Calculated properties

## ordered Ge$_{0.75}$Si$_{0.25}$O$_2$ (Immm), temperature: 300
r²SCAN results
c-axis lattice thermal conductivity at 300 K from the Boltzmann transport equation with r2SCAN: 43.86 W m⁻¹ K⁻¹

## (11$\bar{2}$0)-oriented ordered Ga$_{0.75}$Al$_{0.25}$As surface (P3m1)
r2SCAN+rVV10 results
E$_{vac}$ − E$_{VBM}$: 5.37 eV

## Pd-Zn compound Pd$_6$Zn$_7$ (Immm)
GGA-PBEsol results
electrical resistivity at 300 K: 5.6 μΩ·cm

## NaSb (sodium antimonide) (Pnma)
r²SCAN results
volume per atom: 29.2 A^3/atom
experimental value: NaSb (P21/c): volume = 29.80 Å³/atom (diffraction)

## Zn$_2$Be$_{11}$S$_{12}$ (zinc beryllium sulfide) (I$\bar{4}$m2)
HSE results
calculated minimum direct band gap: 1.74 eV

## BaRu2B2 (I4/mmm)
r²SCAN results
bulk elastic modulus: 97 GPa

## TiMo$_2$N$_2$ (titanium molybdenum nitride) (R$\bar{3}$m)
vdW-DF-cx results
net magnetic moment μ: 0.00 Bohr magnetons per atom

## SiSF$_8$ (R3m)
HSE results
calculated minimum direct band gap: 7.13 eV

## HfNb$_2$C$_3$ (hafnium niobium carbide) (P4/nmm)
r²SCAN results
ΔH$_f$: -0.78 eV per atom

## Ag$_3$Br (silver bromide) (I4/mmm)
r2SCAN, from the optical spectrum results
intraband plasma energy ħω_p: 3.29 eV

## Li$_3$MgZrNb$_3$W$_4$O$_{24}$ (Pmm2)
r²SCAN results
net magnetic moment μ: 0.00 Bohr magnetons per atom

## ZnWMoN$_4$ (zinc tungsten molybdenum nitride) (R3m), (11$\bar{2}$0) face
r²SCAN results
E$_{vac}$ − E$_{VBM}$: 3.92 eV

## Pb$_2$ZrTiO$_6$ (lead zirconium titanium oxide) (R3m), wavelength: 1064
crystal optics for second-harmonic generation (r2SCAN's bands, shifted to HSE06's gap) results
Poynting-vector walk-off ρ (optimal PM direction, λ = 1064 nm): 0.8 °
birefringence Δn at 1064 nm: 0.086
shortest phase-matched second-harmonic wavelength: 524 nm

## Cs$_2$RbCdGaTe$_4$ (P2$_1$2$_1$2$_1$)
HSE results
calculated electronic band gap: 2.67 eV

## CaBeP2 (Pnma)
r²SCAN results
ΔH$_f$: -0.85 eV per atom

## KNa$_5$AlAs$_3$ (potassium sodium aluminum arsenide) (P$\bar{1}$)
r²SCAN results
modulus of rigidity: 17 GPa
Young's modulus E: 42 GPa